lanthanum ferrite [Pm-3m] / LDA (VWN) / magnetization M: 0.53 μB/atom; vs experiment: LaFeO3 (orthorhombic perovskite, Pnma): saturation moment per atom 0.0088 μB (single crystal, in a saturating field, weak ferromagnetic moment of canted antiferromagnet, bulk)
ordered In0.5Al0.5Sb [P3m1] / GGA-PBEsol / softest optical mode frequency at q = 0 (negative if unstable): 35.06 cm-1
TiMoSi4 [Amm2], +2.4% biaxial strain parallel to (100) / SCAN / computed E_gap: 0.00 eV
KVTe2 [R3m] / vdW-DF2 / mean density of states in a window of roughly ±0.2 eV centred on E_F: 0.945 states/eV per atom / average Fermi velocity: 1.231 10⁵ m/s / spin polarization ratio near the Fermi energy: 96.31 % / largest local spin magnetic moment μ_spin: 2.345 μB
Ti2Pt3Se10 [P-3m1], -1% biaxial strain parallel to (11-20) / PBE+D3(BJ) / V/N: 20.3 Å³/atom
Ba2CaTi3O9 [Amm2], -0.75% biaxial strain parallel to (001) / GGA-PBE / unit-cell parameter a: 3.909 Å / b: 5.659 Å / length of lattice vector c: 17.36 Å / crystal density: 5.210 g/cm³ / average nearest-neighbour interatomic distance: 2.036 Å / smallest first-neighbour distance of oxygen: 1.832 Å
chromium trioxide [Ama2] / PBE+D3(BJ) / V/N: 14.6 Å³/atom; vs experiment: volume 14.71 Å³/atom (diffraction)
LuScTa2O8 [P2] / GGA-PBE / computed minimum direct energy gap: 4.046 eV
PbSiCl6 [C2], +2.4% [100] uniaxial strain, lateral dimensions fixed / PBE+D3(BJ) / conduction-band effective mass: 1.79 m₀
TaNb4CN4 [P-6m2] / PET-OMAD-S (machine-learned potential) / VRH shear modulus G: 178.6 GPa / Hill Young's modulus E_H: 445.4 GPa / single-crystal elastic constant C11: 508.3 GPa / single-crystal elastic constant C12: 168.1 GPa / single-crystal elastic constant C13: 157.6 GPa / single-crystal elastic constant C33: 671.5 GPa
Nb3V3GaGe [R3] / PET-OMAD-S (machine-learned potential) / softest optical mode frequency at q = 0 (negative if unstable): 112.7 cm-1
CoNi3 [R-3m], -1% uniaxial strain parallel to [0001] / MEAM (force field) / V/N: 10.9 Å³/atom
Pd5In3 [Pbam], +1% biaxial strain parallel to (010) / LDA / mean density of states in a window of roughly ±0.4 eV centred on E_F: 0.353 states/eV per atom
CuAu-ordered Ga0.5Al0.5As, +3% uniaxial strain parallel to [100] / HSE06@PBE / computed minimum direct energy gap: 1.668 eV
CaSrHf2O6 [Amm2] / GGA-PBEsol / softest optical mode frequency at q = 0 (negative if unstable): -86.75 cm-1
In2AlP2As [P3m1] / PBE+D3 / reciprocal of the direction-averaged inverse hole effective mass: 0.128 m₀ / VRH shear modulus G: 32.36 GPa / Hill Young's modulus E_H: 83.15 GPa / single-crystal elastic constant C11: 113.6 GPa / single-crystal elastic constant C12: 42.03 GPa
reidite-type hafnium silicate / LDA / V/N: 9.4 Å³/atom; vs experiment: HfSiO4 (I41/amd): volume 10.73 Å³/atom (diffraction)
CuSnO2 [P4mm] / r²SCAN+rVV10 (remark: doubtful) / mean density of states in a window of roughly ±0.2 eV centred on E_F: 0.313 states/eV per atom
Pt4Ni4Pd3Si5 [Pm], +1.5% shear strain between [010] and [001] / GGA-PBEsol / mean density of states in a window of roughly ±0.4 eV centred on E_F: 0.493 states/eV per atom / E_strained − E_unstrained: 0.700 meV atom⁻¹ / shearing stress: 1.101 GPa
ordered In0.5Ga0.5N [R-3m] / GFN1-xTB (tight binding) (remark: without LO-TO splitting) / top zone-centre optical mode: 361 cm-1
AgCuPdSn [R3m] / AM05 / mean density of states in a window of roughly ±0.2 eV centred on E_F: 0.330 states/eV per atom
VSbO5 [Amm2], applied [001]–[010] shear of +2.25% / LDA / largest Sb–ligand distance in the first coordination shell: 2.048 Å
SrPbHf2O6 [P4/mmm] / GGA-PBEsol / unit-cell parameter a: 4.119 Å / length of lattice vector c: 8.241 Å / crystal density: 8.883 g/cm³ / average nearest-neighbour interatomic distance: 2.226 Å
Na2CuF4 [P21/c], +1.5% biaxial strain parallel to (100) / GGA-PBEsol / magnetization M: 0.14 μB/atom
SnHfO4 [Cmmm] / r²SCAN / bulk modulus B_0: 220 GPa
Ba2Mn2As2O [P63/mmc] / GGA-PBE (remark: not the ground state; doubtful: it includes the strain energy of another functional's geometry) / ΔE_f: -1.01 eV atom⁻¹
titanium [Im-3m] / GGA-PBEsol (remark: doubtful: the cell is unstable against strain in DFT) / single-crystal elastic constant C11: 102.4 GPa / single-crystal elastic constant C12: 121.2 GPa / single-crystal elastic constant C44: 39.83 GPa
PrVSb3 [Pbcm] / GGA-PBE / unit-cell parameter a: 13.32 Å / b: 6.298 Å / length of lattice vector c: 6.071 Å
WSSe, 2D sheet / GGA-PBEsol (remark: doubtful) / valence band maximum below the vacuum level: 5.79 eV
Au2O2Se [I4/mmm], same cell size and shape as Bi2O2Se / r²SCAN (remark: doubtful) / mean density of states in a window of roughly ±0.2 eV centred on E_F: 0.541 states/eV per atom
CeHf3Si4 [Pm], +0.5% uniaxial strain parallel to [100] / r²SCAN / V/N: 18.4 Å³/atom
Cr3Ru3P2 [Pm] / GGA-PBEsol / V/N: 12.4 Å³/atom